DFT results

Calculations on NaBiSe₂ (R3̄m) with a Pourbaix diagram (r2SCAN+rVV10, with tabulated energies of ions and oxides) yield a maximum percentage of non-O, non-H atoms lost to dissolution or gas evolution at pH 7 from −0.7 to 0.7 V of 75 %, a volume of O-bearing solid corrosion products normalised to the parent volume where the parent is least stable in the −0.7 to 0.7 V window at pH 7 of 0.0 and a maximum Pourbaix decomposition energy at pH 7 from −0.7 to 0.7 V of 0.64 eV atom⁻¹.

Calculations on Tl₂Hg₃Te₄ (C2/c) with a Pourbaix diagram (r2SCAN, with tabulated energies of ions and oxides) yield a maximum percentage of non-O, non-H atoms lost to dissolution or gas evolution at pH 7 from −0.7 to 0.7 V of 67 %, a volume of O-bearing solid corrosion products normalised to the parent volume where the parent is least stable in the −0.7 to 0.7 V window at pH 7 of 0.0 and a maximum Pourbaix decomposition energy at pH 7 from −0.7 to 0.7 V of 0.38 eV atom⁻¹.

With a Pourbaix diagram (r2SCAN+rVV10, with tabulated energies of ions and oxides), we obtain for IrSbSe (Pca2₁) a maximum percentage of non-O, non-H atoms lost to dissolution or gas evolution at pH 7 from −0.7 to 0.7 V of 33 %, a volume of O-bearing solid corrosion products normalised to the parent volume where the parent is least stable in the −0.7 to 0.7 V window at pH 7 of 0.0 and a maximum Pourbaix decomposition energy at pH 7 from −0.7 to 0.7 V of 0.35 eV atom⁻¹.

Calculations on nevskite (bismuth monoselenide) with a Pourbaix diagram (r2SCAN+rVV10, with tabulated energies of ions and oxides) yield a maximum percentage of non-O, non-H atoms lost to dissolution or gas evolution at pH 7 from −0.7 to 0.7 V of 50 %, a volume of O-bearing solid corrosion products normalised to the parent volume where the parent is least stable in the −0.7 to 0.7 V window at pH 7 of 0.0 and a maximum Pourbaix decomposition energy at pH 7 from −0.7 to 0.7 V of 0.68 eV atom⁻¹.